DFT results

Compound, Symmetry, Case, expt., Method, Remark, Result
ZnGeN2, R3m, -, -, PBE+D3(BJ), -, lowest optical phonon at the zone centre (negative if imaginary) 119.5 cm⁻¹
4H-SiC, P63mc, -0.75% (0001) biaxial strain, -, Vashishta (force field), -, "energy relative to the unstrained cell 1.675 meV/atom; mean in-plane stress, positive in tension -3.535 GPa"
Ta2AsP, Imm2, +4.5% uniaxial strain along [010], -, r2SCAN, "doubtful: the average over energy may be far from the value at the Fermi level itself, and can even change the other way", density of states within about 0.2 eV of the Fermi level 0.125 states/eV per atom
low quartz (SiO2), -, -3% (0001) biaxial strain, "unstrained SiO2 (P42/mnm): optical gap = 8.75 eV (single crystal, 290 K, optical absorption threshold)", HSE06@PBE, -, calculated smallest direct gap 7.957 eV
AgCu3OS, R3m, -, -, MACE-MPA-0 (machine-learned potential), doubtful: it relaxed to a cell whose proportions differ from the given one's by over 8%, shear modulus (Hill average) 3.51 GPa; Young's modulus (Hill average) 10.27 GPa; elastic constant C11 51.61 GPa; elastic constant C12 45.00 GPa; elastic constant C13 62.98 GPa; elastic constant C33 89.87 GPa
K2BaGeO4, I-4, at 6 GPa, -, HSE06@PBE, -, calculated band gap 5.06 eV
SrCdAsCl, Pmm2, -, -, SevenNet-l3i5+D3(BJ) (machine-learned potential), doubtful, shear modulus (Hill average) 18.54 GPa; Young's modulus (Hill average) 49.62 GPa; Poisson's ratio (Hill average) 0.338; longitudinal speed of sound in a polycrystal 3.865 km/s; transverse speed of sound in a polycrystal 1.913 km/s; elastic Debye temperature 217.4 K
ordered Nb4NiSn0.5Si0.5, P422, +1.5% (110) biaxial strain, -, PBEsol, -, strain normal to the (110) plane -1.202 %
V3Mn3Sn2, P-6m2, +1.6% biaxial strain in the (0001) plane, -, SCAN, doubtful, density of states within about 0.2 eV of the Fermi level 0.723 states/eV per atom; spin polarisation near the Fermi level 13.47 %; largest spin moment on one atom 1.776 μB
B31 NiSi, -, -, -, PBEsol, -, density of states within about 0.2 eV of the Fermi level 0.288 states/eV per atom
HfTaGe2, P4/mmm, -, -, r2SCAN, -, density of states within about 0.2 eV of the Fermi level 0.476 states/eV per atom; mean Fermi velocity 5.348 10⁵ m/s; shear modulus (Hill average) 70.05 GPa; Young's modulus (Hill average) 180.7 GPa; elastic constant C11 231.3 GPa; elastic constant C12 150.3 GPa
Co3Ni4Si4, P3m1, -, -, MACE-MPA-0 (machine-learned potential), -, elastic constant C44 50.89 GPa; Poisson's ratio (Hill average) 0.358; longitudinal speed of sound in a polycrystal 6.383 km/s; transverse speed of sound in a polycrystal 2.999 km/s; elastic Debye temperature 446.1 K